crystal, symmetry, system, theory, remark, atomic volume [Å^3/atom], measured
Pd7Al, #139, -, r²SCAN, -, 14.7, -
BeHg4Se3S2, Imm2, -, PET-OMat-S (machine-learned potential), -, 26.1, -
GdCo2Ge2, #139, -, GGA-PBEsol, -, 15.4, -
C14H8Fe2N6O4S4, #2, under 4 GPa, rVV10, -, 10.6, "C14H8Fe2N6O4S4 (P-1) at ambient pressure: volume = 12.81 Å³/atom (273 K, diffraction)"
Mn5Si2Al, #139, -, GGA-PBEsol, -, 11.1, -
RbCuSi2, #131, -, r²SCAN, doubtful: two programs disagree under PBEsol, 41.3, -
C4Cl3CoO4Si, #146, -, HSE06+D3(BJ), -, 19.2, -
Li2TeF6, #163, -, SevenNet-0 (machine-learned potential), -, 12.7, -